Simulation summary

W3Ga2Si4 (tungsten gallium silicide) in I4/mmm, no. 139 was studied in r2SCAN+rVV10, where its compression modulus equals 212 GPa.

Within r2SCAN0, CsAlGeO4 in P21 is found to have a computed E_g^dir of 6.78 eV, a computed band-gap energy (incl. SOC) of 6.78 eV, a calculated density of 4.12 g cm⁻³ and a formation energy with respect to competing phases of 14 meV per atom.

Within r2SCAN, Hf3Ti4TlPbB12 in P3m1, no. 156 is found to have a modulus of rigidity (G) of 128 GPa and an elastic modulus of 301 GPa.

Within r2SCAN, Li24CuZn7P4 (lithium copper zinc phosphide) in P3m1, no. 156 is found to have an atomic volume of 14 Å³ per atom.

LiBi4S7 in P-3m1 was studied in r2SCAN+rVV10, where its atomic volume equals 24 Å³ per atom.

LiSc2Te4 (lithium scandium telluride) in R-3m, no. 166 was studied in r2SCAN+rVV10, where its magnetic moment per atom equals 0.0 μB/atom.

ScI2Cl in C2/m was studied in r2SCAN+rVV10, where its atomic volume equals 35 Å³ per atom.

LiBiF6 in P-3 was studied in HSE06+D3, where its computed E_gap equals 2.6 eV.

Within r2SCAN+rVV10, NaAlTe2 in Fdd2 is found to have an atomic volume of 31 Å³ per atom.

Mg replacing Ga (MgGa) in ZnGa2HfN4 (zinc gallium hafnium nitride) in Pmn21, no. 31 was studied in the study of a defect (r2SCAN, against HSE06's band edges, with one trapped carrier's self-interaction removed), where its formation energy of the defect with the Fermi level at mid-gap, under growth conditions that favour it equals 1.25 eV.

Within HSE06, CdSb2O6 in P312, no. 149 is found to have a computed E_gap of 3.0 eV. Measurements on CdSb2O6 (P-31m) find a band gap of 3.48 eV (powder, diffuse reflectance).

Mg38GeO40 in P2/m, no. 10 was studied in HSE06, where its E_form equals -2.7 eV atom⁻¹.

NbMnSi in P-62m was studied in HSE06, where its atomic volume equals 15 Å³ per atom. As measured, NbMnSi (P-62m) has a volume of 14.07 Å³/atom (diffraction).

Ag3CrF6 (silver chromium fluoride) in R-3c, no. 167 was studied in HSE06, where its computed E_g^dir equals 3.54 eV.

Within r2SCAN, OsSi2P4 in Cc, no. 9 is found to have a compression modulus of 153 GPa.

Within r2SCAN+rVV10, MoHg6As7P7 in R3, no. 146 is found to have a calculated density of 6.77 g cm⁻³, a formation energy with respect to competing phases of 255 meV per atom and a cohesive energy of the solid of 2.54 eV atom⁻¹.